Computed values

α-zinc molybdate; RPBE (remark: it relaxed far from the starting structure); theoretical energy band gap 3.60 eV; vs experimental value: optical gap 3.96 eV (roughly, as the cut-off of a 2 mm thickness, at an unstated temperature, by optical transmission, on a single crystal)
Mn2Mo3O8 (space group P63mc); rev-vdW-DF2; theoretical energy band gap 0.55 eV
zinc-blende indium phosphide (space group No. 216); r2SCAN0; theoretical energy band gap 2.31 eV; vs experimental value: band gap 1.41 eV (direct)
strontium lithium nitridoaluminate (space group No. 2); r2SCAN0; theoretical energy band gap 5.18 eV; vs experimental value: band gap 4.7 eV
vacancy-ordered double perovskite rubidium hexabromostannate (space group No. 225), geometry: r2SCAN-rVV10; LC-ωPBE; theoretical energy band gap 7.18 eV
boron subphosphide (space group No. 166); optB88-vdW; theoretical energy band gap 2.46 eV; vs experimental value: band gap 3.35 eV
CdI2-type manganese(II) iodide; HSEsol; theoretical energy band gap 3.55 eV; vs experimental value: MnI2 (P-3m1): band gap 4.4 eV (film, 1 layer, scanning tunnelling microscopy and spectroscopy)
cubic zinc selenide, using the r²SCAN-relaxed structure; r2SCAN0; theoretical energy band gap 3.40 eV; vs experimental value: band gap 2.58 eV (298 K)
tungsten oxytetrafluoride (space group No. 2); HSE06+D3 (remark: D3 may have made this false); theoretical energy band gap 6.41 eV
Tl2TeBr6 (space group P4/mnc); B3LYP; theoretical energy band gap 3.29 eV; vs experimental value: optical gap 2.06 eV (optical)
CoBr2 (space group P-3m1); HSE06+D3 (remark: D3 may have made this false); theoretical energy band gap 3.50 eV; vs experimental value: CoBr2 (P-3m1): band gap 3.0 eV (film, 1 layer, scanning tunnelling spectroscopy)
Ag2RbS4Sb (space group No. 154); PBE0; theoretical energy band gap 2.52 eV
BiNbO4 (space group Pnna); RPBE; theoretical energy band gap 3.12 eV; vs experimental value: optical gap 3.08 eV (at an unstated temperature, by diffuse reflectance, on a polycrystal)
cesium yttrium mercury selenide (CsYHgSe3) (space group No. 63), geometry: r2SCAN-rVV10; LC-ωPBE; theoretical energy band gap 6.89 eV; vs experimental value: band gap 2.54 eV (single crystal, (001) face, single-crystal optical absorption)
aluminum iodide (space group No. 14); HSE06; theoretical energy band gap 4.39 eV
antifluorite Mg2Ge (space group Fm-3m); MS2; theoretical energy band gap 0.27 eV; vs experimental value: band gap 0.54 eV (antifluorite, 298 K)
cesium indium telluride (CsInTe2) (space group No. 15); PBE; theoretical energy band gap 1.34 eV; vs experimental value: CsInTe2 (I4/mcm): band gap 2.16 eV
nickel sulfate (space group No. 63); optB88-vdW; theoretical energy band gap 1.18 eV
manganese(II) bromide (space group No. 164); r2SCANh; theoretical energy band gap 4.39 eV; vs experimental value: MnBr2 (P-3m1): band gap 5.1 eV (film, 2 layers, 1.7 K, scanning tunnelling spectroscopy)
copper metaborate CuB2O4; HSE06+D3; theoretical energy band gap 3.80 eV; vs experimental value: optical gap 4.0 eV (roughly, the edge of charge-transfer absorption, at an unstated temperature)
O8Te3Zn2 (space group No. 15); r2SCAN+rVV10, corrected for spin-orbit coupling; theoretical energy band gap 3.70 eV; vs experimental value: band gap 3.75 eV (single crystal, optical absorption)
calcium zinc phosphide (CaZn2P2) (space group No. 164); HSEsol; theoretical energy band gap 1.43 eV
InP2Se6Tl (space group No. 2), geometry: r2SCAN-rVV10; HSE06 with spin-orbit coupling; theoretical energy band gap 2.15 eV
inverse spinel NiFe2O4 (space group Imma); r2SCAN+D4; theoretical energy band gap 0.73 eV